Simulation summary

## BaPCl (010) surface (space group Cc), 4.7 Å film
LAK results
calculated bandgap energy: 1.75 eV

## gallium aluminum arsenide GaAlAs2 (space group Pmn21), (100) slab, 4.1 Å film
LDA results
calculated bandgap energy: 1.90 eV

## ilmenite CdTiO3 (10-11) surface, 8.7 Å film
PBEsol results
calculated bandgap energy: 2.69 eV
lab value: CdTiO3 (R-3): band gap 4.03 eV (film, 174.85 nm, UV-Vis transmission)

## SrMgSnZrO6 (space group I-4)
r2SCAN results
calculated bandgap energy: 4.04 eV

## BiGaCS (space group R3m), freestanding sheet, 2 layers
HSE06@PBE results
calculated bandgap energy: 1.02 eV

## Bi2O2Se (space group I4/mmm)
B3LYP results
calculated bandgap energy: 1.53 eV

## Janus SnSSe, freestanding sheet, 2 layers
LDA results
calculated bandgap energy: 0.78 eV
lab value: SnSSe (alloy, P-3m1): band gap 1.59 eV (nanostructure, diffuse reflectance)

## cobalt chloride CoCl2 (space group P-3m1)
rev-vdW-DF2 results
remark: doubtful: the gap is so narrow that the bands may be crossed or inverted
calculated bandgap energy: 0.09 eV
lab value: CoCl2 (R-3m): optical gap 3.35 eV (single crystal, charge-transfer absorption edge)

## Ga2AsSb (11-20) surface (space group R3m), 8.3 Å film
PBEsol results
calculated bandgap energy: 0.73 eV
lab value: bulk GaAs0.5Sb0.5 (alloy, F-43m): band gap 0.81 eV

## MnFePdNi (space group P4mm), (110) surface, 3.8 Å film
r2SCAN results
calculated bandgap energy: 0.00 eV

## NaLi3C2O6 (space group C2/m)
r²SCAN+D3(BJ) results
calculated bandgap energy: 4.93 eV

## Al3InAs2Sb2 (space group Fmm2)
PBEsol results
calculated bandgap energy: 0.47 eV

## gallium aluminum oxide GaAlO3 (space group R32)
HSE06@PBE results
calculated bandgap energy: 5.85 eV
lab value: GaAlO3 (alloy, R-3c): band gap 6.45 eV (film, XPS energy-loss onset)

## ZrNiGe2 (space group Pmn21)
r2SCAN results
calculated bandgap energy: 0.00 eV

## Al3P2As (11-20) surface (space group P3m1), 7.8 Å film
HSE06@PBE results
calculated bandgap energy: 1.96 eV

## L10 PtFe (110) surface, 5.7 Å film
PBE results
calculated bandgap energy: 0.00 eV

## low cristobalite (SiO2), (001) slab, 7.1 Å film
LDA results
calculated bandgap energy: 3.42 eV
lab value: bulk SiO2 (phase not stated): band gap 9.0 eV (indirect)

## Hf4Zr2TiIrSi8 (space group Pm)
PBEsol results
calculated bandgap energy: 0.00 eV

## AgSi4 (space group Fmmm), (100) surface, 4.9 Å film
vdW-DF-cx results
calculated bandgap energy: 0.00 eV

## Li3AsO4 (space group Pmn21)
PBE+D3(BJ) results
calculated bandgap energy: 4.12 eV

## yttrium scandium chloride YScCl6 (space group R3), freestanding sheet, 1 layer
HSE06 results
calculated bandgap energy: 5.75 eV

## magnesium tantalum nitride MgTaN2, (110)-oriented film, about 9 Å thick ({100} on the underlying cubic axes)
WC results
calculated bandgap energy: 0.00 eV

## Mg3ZnO4 (space group R-3m), (11-20) surface, 7.5 Å film
PBEsol results
calculated bandgap energy: 1.37 eV

## rock-salt PbS (001) surface (space group Fm-3m), 8.8 Å film
HSE06 results
calculated bandgap energy: 1.43 eV
lab value: bulk PbS (Fm-3m): band gap 0.41 eV (powder, diffuse reflectance)